DFT results

crystal  space group  system  functional  mean atomic volume [A^3/atom]  measured
ordered Ga0.75Al0.25P0.25As0.75  Cm, no. 8  -  SevenNet-l3i5+D3(BJ) (machine-learned potential)  22  -
TiWO5  Amm2  -  PBE  13  -
Sn2Si7C  P1, no. 1  -  r2SCAN  20  -
AgCuSe  Cmcm, no. 63  at 15 GPa  PET-OMat-S+D3(BJ) (machine-learned potential)  14  AgCuSe (Pmmn) at ambient pressure: volume = 17.57 Å³/atom (diffraction)
MoReS4  P-6m2  -  rVV10  19  -
Ga3AlN3As  R3m, no. 160  -  MACE-MPA-0 (machine-learned potential)  14  -
chalcopyrite ZnSiAs2  -  -  PET-OMat-S+D3(BJ) (machine-learned potential)  21  -
Si5GeN8  Pm  +3% biaxial strain in the (001) plane  PET-OMat-S (machine-learned potential)  11  -